How well do first-principles methods describe C12H7Cl3 (Cc)?

Volume. Experiment gives 12.11 Å³/atom (173 K, diffraction). Calculations give 11.59 Å³/atom with r2SCAN+rVV10.